Compound; Space group; System; Method; Remark; Result; experiment
SrAuSbTe₃ (010); P2₁/m; 11.0 Å thick layer; PBEsol; -; computed smallest direct gap 0.782 eV; -
YRhBC; P4/nmm; neutral Rh interstitial (Rhᵢ), 32-atom supercell; optB86b-vdW; -; density of states within about 0.4 eV of the Fermi energy 0.435 states/eV per atom; -
barium nickel oxide BaNiO₂; Cmcm; -; PBEsol; -; cell volume per atom 15.3 Å³/atom; volume 15.58 Å³/atom (diffraction)
CdGa₄P₄Se; Cm; -; PBEsol; -; electron effective mass 0.10 m0; -
MgFeCr₃AlO₈; R3m; neutral Cr monovacancy (VCr), 28-atom supercell; r2SCAN; not the ground state; "density of states within about 0.4 eV of the Fermi energy 0.146 states/eV per atom; spin polarization P close to the Fermi level 13.06 %; net μ_spin per cell 24 μ_B; highest spin moment of any atom 3.842 μ_B"; -
Mo₇Ni intermetallic; Im3̄m; substitutional Pt on the Ni site (PtNi), 1 in every 4 substituted; LDA; -; density of states within about 0.4 eV of the Fermi energy 0.918 states/eV per atom; -
ScRhZn4; F-43m; neutral Rh vacancy, 24-atom cell, from the pure elements; r2SCAN+D3(BJ)-ATM; doubtful; energy of formation 3.77 eV; -
WHg2TlF6; Immm; -; HSE06; -; computed band gap E_g 0.00 eV; -
magnesium cadmium zinc oxide MgCd₃Zn₂O₆; Pm; neutral Cd monovacancy (VCd) (site 3 of 3), 24-atom supercell; vdW-DF2; -; "net μ_spin per cell 1.999 μ_B; highest spin moment of any atom 0.606 μ_B"; -
Cu₈SiGe₃; I4mm; -; PBEsol; -; cell volume per atom 13.3 Å³/atom; -
Cs₂TeCl₄Br₂ (100); I4/mmm; 11.3 Å thick layer; r2SCAN; -; computed smallest direct gap 2.784 eV; -
D88 Zr₅Si₃; -; -; HSE06; -; density of states within about 0.4 eV of the Fermi energy 0.376 states/eV per atom; -